Computed values

| compound | symmetry | system | functional | remark | result | experiment |
|---|---|---|---|---|---|---|
| Hg₃ZnSe₂Te₂ | Pm, No. 6 | - | Stillinger-Weber (force field) | - | volume 29.3 Å³ per atom | - |
| ScInGa₂O₆ | R3, No. 146 | Ga_Sc⁰, supercell of 40 atoms | PBEsol | - | mean outward shift of the defect site's first shell of neighbours -0.070 Å; largest shift of a host atom 0.099 Å | - |
| Pt₂Ni₃(001) surface | C2/m, No. 12 | slab thickness = 12.6 Å | vdW-DF-cx | - | net magnetic moment 0.58 μB per atom | - |
| LaPd₂Sb₂(100) surface | P4/nmm, No. 129 | slab thickness = 4.6 Å | r2SCAN | - | density of states within about 0.2 eV of the Fermi level 0.520 states/eV per atom | - |
| NiAs-type PtSb | - | - | PBE | - | density of states within about 0.4 eV of the Fermi level 0.489 states/eV per atom | - |
| ZnSnO3 | C2/m | (100) surface, 19.0 Å film | HSE06@PBE | - | theoretical band gap 2.24 eV | bulk ZnSnO3 (R-3): band gap 3.7 eV (powder, optical absorption) |
| MoSSe | P-3m1, No. 164 | Re_Mo, (0001) biaxial strain ε∥ = -3% (ordered-cell indexing), 1 of 8 sublattice sites | r2SCAN+rVV10 | doubtful: it includes the strain energy of another functional's geometry | substitution energy 1.68 eV | - |
| V₂NbTa₂C₅ | Immm, No. 71 | - | revPBE | doubtful: it includes the strain energy of another functional's geometry | formation energy -0.55 eV per atom | - |
| SnSiO4 | C2221 | - | PBE | - | lattice constant a 7.428 Å; lattice constant b 7.431 Å; lattice constant c 7.570 Å; density 3.351 g/cm³; mean distance to the nearest neighbour 1.700 Å; shortest distance between two atoms 1.649 Å | - |
| rock-salt SnTe | Fm-3m | (001) surface, 12.6 Å film | WC | doubtful: the k-points may have missed a band edge, or a crossing of bands | theoretical smallest direct gap 0.611 eV | bulk SnTe (NaCl type, Fm-3m): band gap 0.18 eV (300 K) |
| Y₂TaNbO₈ | P-1, No. 2 | - | PBE | doubtful | mean electron effective mass 0.68 electron masses | - |
| Zn₃Si₂GeS₉ | - | two-dimensional crystal | PBEsol | doubtful: the cell and its end members may not have kept one structure | energy of mixing from ZnSiS3 and ZnGeS3 as such sheets -22.63 meV/atom | - |
| 3R-niobium(IV) sulfide | - | two-dimensional crystal, layer number N = 1 | rev-vdW-DF2 | - | work function 6.27 eV | - |
| LiCu₂P₂ | I4/mmm, No. 139 | Cu_P⁰, supercell of 25 atoms | PBEsol | - | density of states within about 0.4 eV of the Fermi level 0.265 states/eV per atom | - |
| InGa₂PAs₂ | Imm2, No. 44 | As_P⁰, supercell of 30 atoms | PBEsol | - | mean outward shift of the defect site's first shell of neighbours 0.068 Å; largest shift of a host atom 0.071 Å | - |
| AgCuNiSn(100) surface | Pmn2₁, No. 31 | slab thickness = 6.7 Å | PBE | - | work function 4.60 eV | - |